r2SCAN meta-GGA run on InGa2Bi3 (I-4m2) finished: mean density of states in a window of roughly ±0.2 eV centred on EF = 0.074 states/eV per atom
DFT (PBEsol) run on Mo2SiGe3 (Cm, monoclinic) finished: V/N = 14.4 Å³ per atom
LAK run on Ti2GeC (R3m) finished: mean density of states in a window of roughly ±0.2 eV centred on EF = 0.413 states/eV per atom, Fermi velocity averaged over the Fermi surface = 4.964 10⁵ m/s
r2SCAN meta-GGA run on NaYO2 (P6_3/mmc, hexagonal) (remark: without LO-TO splitting) finished: highest-frequency Γ mode without LO–TO splitting = 534 cm^-1
MGGAC run on α-Pt2Si, [110]–[001] shear strain: +5.4% finished: mean density of states in a window of roughly ±0.2 eV centred on EF = 0.238 states/eV per atom, Fermi velocity averaged over the Fermi surface = 10.97 10⁵ m/s
r2SCAN meta-GGA run on VWAuPt (Pmmm, orthorhombic) finished: mean density of states in a window of roughly ±0.2 eV centred on EF = 0.844 states/eV per atom, Fermi velocity averaged over the Fermi surface = 3.448 10⁵ m/s, directionally averaged bare plasma frequency = 5.070 eV, product of resistivity and electron mean free path, averaged over directions = 8.696 10⁻¹⁶ Ω m²
r2SCAN+D3(BJ)-ATM run on Zn2TeSe (P-4m2) finished: V/N = 25.2 Å³ per atom
r2SCAN meta-GGA run on CaTi2O4-type MgAl2O4 (remark: without LO-TO splitting) finished: highest-frequency Γ mode without LO–TO splitting = 807 cm^-1; vs observed: MgAl2O4 (cubic spinel, Fd-3m): highest zone-centre phonon = 768 cm⁻¹ (single crystal, confocal Raman)
r2SCAN+rVV10 run on AuCdAs (P3m1, trigonal) finished: V/N = 21.1 Å³ per atom
BEEF-vdW run on ZnPt2In (Pmm2) (remark: without LO-TO splitting) finished: highest-frequency Γ mode without LO–TO splitting = 177 cm^-1
CHGNet 0.3.0 (machine-learned potential) run on MoNbO4 (P-42_1m, tetragonal) (remark: doubtful: it relaxed to a cell whose proportions differ from the given one's by over 8%) finished: elastic constant C44 = 41.05 GPa, VRH Poisson's ratio = 0.389, polycrystalline longitudinal sound velocity = 6.564 km s⁻¹, transverse sound velocity vt of the polycrystalline aggregate = 2.803 km s⁻¹, Debye temperature from elastic constants = 406.1 K
G0W0+BSE run on Ba2H3Br (P-3m1, trigonal), [11-20]–[1-100] shear strain: +1.5% finished: RI at 589 nm (incl. excitons) = 2.172
DFT (PBEsol) run on YPdP (F-43m, cubic) finished: minimum optical phonon frequency ω_min at the Γ point (imaginary modes negative) = 180.5 cm^-1, birefringence Δn (ne − no) = 0.000
MACE-MPA-0 (machine-learned potential) run on La3AlO (Pm-3m, cubic) finished: heat of formation = -1.41 eV atom⁻¹
DFT (PBEsol) run on LaZrSi3 (P6_3/mmc, hexagonal) finished: mean density of states in a window of roughly ±0.2 eV centred on EF = 0.249 states/eV per atom, Hill shear modulus = 68.96 GPa, Young's modulus E in the Hill approximation = 169.8 GPa, elastic constant C11 = 214.6 GPa, elastic constant C12 = 75.54 GPa, elastic constant C13 = 48.62 GPa
HSE06 hybrid DFT run on Rh4SbAs3Se4 (R3, rhombohedral) finished: crystallographic density Dx = 8.263 g/cm3, nearest-neighbor distance averaged over all atoms = 2.461 Å, length of lattice vector a = 8.528 Å, c-axis lattice parameter = 10.28 Å, mean Sb–neighbor distance (4 nearest neighbors) = 2.543 Å, mean As–neighbor distance (4 nearest neighbors) = 2.463 Å
DFT-LDA run on SnSiO4 (Cmmm), -3% biaxial strain in the (001) plane finished: V/N = 9.5 Å³ per atom
PET-OMAD-S (machine-learned potential) run on Cd5Se4Te (R3m) finished: elastic constant C44 = 12.09 GPa, VRH Poisson's ratio = 0.367, polycrystalline longitudinal sound velocity = 3.441 km s⁻¹, transverse sound velocity vt of the polycrystalline aggregate = 1.575 km s⁻¹, Debye temperature from elastic constants = 171.4 K
GAM run on LaYO2 (R-3m, rhombohedral) finished: V/N = 21.4 Å³ per atom
HSE06 hybrid DFT run on BaMgPtGe2 (I-4m2) finished: bulk modulus B0 = 69 GPa
HSE06 hybrid DFT run on MgRh5 (P-62m), on the lattice of MgCu5 finished: mean density of states in a window of roughly ±0.2 eV centred on EF = 0.492 states/eV per atom
WC run on anatase HfO2 (I41/amd), +2% uniaxial strain along [001] finished: computed Eg (direct) = 4.841 eV; vs observed: unstrained HfO2 (monoclinic, P21/c): smallest direct gap = 5.61 eV (powder, 300 K, diffuse reflectance)
SOGGA11 run on HfMoSi2C4 (P3m1) finished: V/N = 12.3 Å³ per atom
AM05 run on BaLu2Se4 (Fd-3m, cubic) finished: heat of formation = -1.85 eV atom⁻¹